Rb2HgBiF6 (Fm-3m); optB88-vdW; calculated energy band gap 0.00 eV
ordered Ti5Ge2.5Si0.5 (Amm2), (100)-plane biaxial strain: +1%; PBE; calculated energy band gap 0.00 eV
CrWN2 (Imm2); AM05; calculated energy band gap 0.00 eV
holmium diboride (P6/mmm), (0001)-plane biaxial strain: +1%; r2SCAN; calculated energy band gap 0.00 eV
TiPtS2Se2 (P2/m), constrained to the ZrPtS2Se2 lattice; GW (G0W0@PBE) (remark: doubtful: the step to a band edge, which was taken from another method's bands, may not hold here); calculated energy band gap 0.84 eV
indium monobromide (Cmcm); GW (G0W0@PBE); calculated energy band gap 1.35 eV [experimental value: band gap 2.13 eV (single crystal, 2 K, wavelength-modulated absorption)]
Cu2OBr2 (Pmmm); rev-vdW-DF2; calculated energy band gap 0.00 eV
zinc silicon nitride (P3m1), (0001)-plane biaxial strain: -0.75%; HSE06@PBE; calculated energy band gap 2.30 eV
Sr2AlBiO6 (Fm-3m), at a pressure of 9 GPa; HSE06@PBE; calculated energy band gap 2.51 eV
GeSi3O8 (P3); HSE06+D3(BJ); calculated energy band gap 6.61 eV
AgCu7O4 (R-3m), ε_[1-100] = -4.5%, uniaxial; PBE; calculated energy band gap 0.31 eV
cubic SrTiO3 (Pm-3m), at 4.5 GPa; PBEsol0; calculated energy band gap 4.02 eV [experimental value: SrTiO3 (Pm-3m) at ambient pressure: band gap 3.2 eV (bulk)]
CdIn2GeO6 (P-6m2); HSE06; calculated energy band gap 0.00 eV
ordered Sn0.3125Si0.6875 (Pm), constrained to the Ge5Si11 lattice; r2SCAN; calculated energy band gap 0.00 eV
lead zirconate titanate 50/50 (P4/mmm); HSE06; calculated energy band gap 2.83 eV
AlGaPAs (Cm); PBEsol; calculated energy band gap 1.28 eV
InNbO2S2 (P21), -0.8% biaxial strain in the (001) plane; HSE06@PBE; calculated energy band gap 2.79 eV
ordered W0.5Mo0.5S2, sheet, under an in-plane biaxial strain of +1.5%; HSE06; calculated energy band gap 1.93 eV
WMoSe2Te2 (P3m1); HSE06; calculated energy band gap 0.85 eV
hexagonal zinc telluride (P6_3mc); r2SCAN; calculated energy band gap 1.67 eV [experimental value: ZnTe (P63mc): band gap 2.3 eV (nanostructure, micro-photoluminescence of single nanowires at room temperature)]
indium zinc sulfide (I-4), constrained to the ZnGa2S4 lattice; HSE06@PBE; calculated energy band gap 2.69 eV [experimental value: unstrained ZnIn2S4 (phase not stated): band gap 2.3 eV]
MnNi6Al (P4/mmm); r2SCAN; calculated energy band gap 0.00 eV
MnNiAlSn (F-43m); AM05; calculated energy band gap 0.00 eV
tetragonal Nb3Si; LDA; calculated energy band gap 0.00 eV [experimental value: band gap 0 eV (Ti3P type, a metal, no gap)]
LuAl3O6 (R3); PBEsol+D3(BJ); calculated energy band gap 4.98 eV
titanium orthosilicate (P-6m2), ε_[1-100] = +2%, uniaxial; HSEsol; calculated energy band gap 5.70 eV
1T-PtSe2 (P-3m1), -2% uniaxial strain along [0001]; LDA; calculated energy band gap 0.00 eV [experimental value: PtSe2 (1T, P-3m1): band gap 0.62 eV (film, bilayer, scanning tunneling spectroscopy)]
InAlSTe2, sheet; revPBE; calculated energy band gap 0.00 eV
NbMo (Imma); PBEsol; calculated energy band gap 0.00 eV
NaAlNBr (R3m), at a pressure of 3 GPa; r2SCAN; calculated energy band gap 0.00 eV
SnSi2O6 (C2), (001)-plane biaxial strain: -1.6%; vdW-DF-cx; calculated energy band gap 3.02 eV
Si2CGe (P3m1), +3% biaxial strain in the (0001) plane; PW91; calculated energy band gap 0.00 eV